[PET-MAD-S 1.6 (machine-learned potential)] orthorhombic AlSc2N3 [Immm]: volume = 10.3 Å³ per atom
[DFT (r2SCAN)] Si4Ge3Sn [Pm]: volume = 22.8 Å³ per atom
[DFT (PBE)] cubic Ga4As3P [P-43m]: volume = 23.0 Å³ per atom
[SevenNet-l3i5 (machine-learned potential)] triclinic Al3GaTeSeS2 [P1]: volume = 26.8 Å³ per atom
[DFT (LDA)] tetragonal MoO3 [P4/nmm]: volume = 13.6 Å³ per atom [experiment: MoO3 (Pnma): volume 12.69 Å³/atom (diffraction)]
[DFT (PBEsol)] hcp Hf [P63/mmc]: volume = 21.5 Å³ per atom [experiment: volume 22.35 Å³/atom (diffraction)]
[DFT (r2SCAN)] trigonal Ga5AlN6 [P31m]: volume = 11.3 Å³ per atom
[PET-OMat-S (machine-learned potential)] monoclinic BaSrPb2 [Pm]: volume = 40.4 Å³ per atom
[DFT (r2SCAN)] orthorhombic Cd3Se2S [Cmc21]: volume = 27.7 Å³ per atom
[DFT (PBEsol)] tetragonal CsFe2SiAs [I4mm]: volume = 20.8 Å³ per atom
[DFT (PBEsol)] monoclinic Sb4Sn3Ge5 [P2]: volume = 23.8 Å³ per atom
[DFT (PBEsol)] MgZnSe2 [R3m]: volume = 24.2 Å³ per atom
[PET-OMat-S (machine-learned potential)] LuF3 [P-3m1]: volume = 13.8 Å³ per atom
[DFT (PBEsol)] cubic Ge5C3 [P-43m]: volume = 14.3 Å³ per atom
[DFT (PBE)] NaCuO2 [C2/m]: volume = 12.2 Å³ per atom [experiment: volume 11.45 Å³/atom (diffraction)]
[PET-OMAD-S (machine-learned potential)] cubic Pt3Rh [Pm-3m]: volume = 14.6 Å³ per atom